First-principles data

Co3IrAl4 in Pmmm was studied in PET-OMat-S (machine-learned potential), where its V/N equals 12.2 Å^3/atom.

ordered Ba0.5Ca0.5O in Pnma was studied in r2SCAN, where its V/N equals 17.6 Å^3/atom.

Within r²SCAN+rVV10, La3NiSn in P63/mmc is found to have a V/N of 28.0 Å^3/atom.

Au1 Ba2 N1 in R-3m was studied in MACE-MPA-0+D3(BJ) (machine-learned potential), where its V/N equals 27.7 Å^3/atom.

Within r²SCAN+D3(BJ), Nb2Sn3S7Se3 in Cm is found to have a V/N of 23.6 Å^3/atom.

Pd2 Ta1 in Fmmm was studied in HSE06, where its V/N equals 15.7 Å^3/atom. In the lab, Pd2 Ta1 (Immm) shows a volume of 15.36 Å³/atom (diffraction).

Pd1 Sc1 Y1 in Pnma was studied in PBEsol, where its V/N equals 22.1 Å^3/atom.

Within r2SCAN, ordered Rb1.5K0.5ZnSn in Pm is found to have a V/N of 38.5 Å^3/atom.

Within PET-OMAD-S (machine-learned potential), B3 Nb2 V2 in C2/m is found to have a V/N of 12.2 Å^3/atom.

Within r2SCAN, Ni2 Sc2 Si1 in Immm is found to have a V/N of 15.3 Å^3/atom.

Within SevenNet-0 (machine-learned potential), C4 Ce2 F1 Na3 O12 in P6_3/mmc is found to have a V/N of 11.8 Å^3/atom. When it is measured, the volume is 11.51 Å³/atom (diffraction).

As2 Sb1 Sn4 in I-42m was studied in r2SCAN, where its V/N equals 30.6 Å^3/atom.

Within SCAN+rVV10, Ag1 Au2 Se4 V1 in P-42m is found to have a V/N of 26.1 Å^3/atom.

PuS in Fm-3m was studied in MACE-MPA-0 (machine-learned potential), where its V/N equals 22.0 Å^3/atom. Experimentally, it has a volume of 21.27 Å³/atom (diffraction).

Within r2SCAN, Al1 In1 O3 in Pnma is found to have a V/N of 9.8 Å^3/atom.

Within PBEsol, Ga8P2As4BiSb in I-42m is found to have a V/N of 23.7 Å^3/atom.

Hf3TaRh2 in P4/mmm was studied in PET-MAD-S 1.6 (machine-learned potential), where its V/N equals 18.1 Å^3/atom.

Within r2SCAN, As2 Fe1 Hf5 Zr1 in Amm2 is found to have a V/N of 18.7 Å^3/atom.

Within PET-OMat-S (machine-learned potential), ordered AgAl0.5Ga0.5Te2 in I-4 is found to have a V/N of 31.6 Å^3/atom.

As4 Hf2 Ni2 Pd2 Ti1 in Pm was studied in PBEsol, where its V/N equals 16.0 Å^3/atom.

Co1 Ge2 Ru1 Y1 in I-4m2 was studied in PBEsol, where its V/N equals 16.3 Å^3/atom.

Within PBEsol, Ag1 Au2 Cu2 Pd2 in C2/m is found to have a V/N of 14.7 Å^3/atom.

Mg2AlIn3Te8 in C2 was studied in r2SCAN, where its V/N equals 35.3 Å^3/atom.

Within r²SCAN+D3(BJ)-ATM, Ru2 Ta3 W1 in Imma is found to have a V/N of 15.9 Å^3/atom.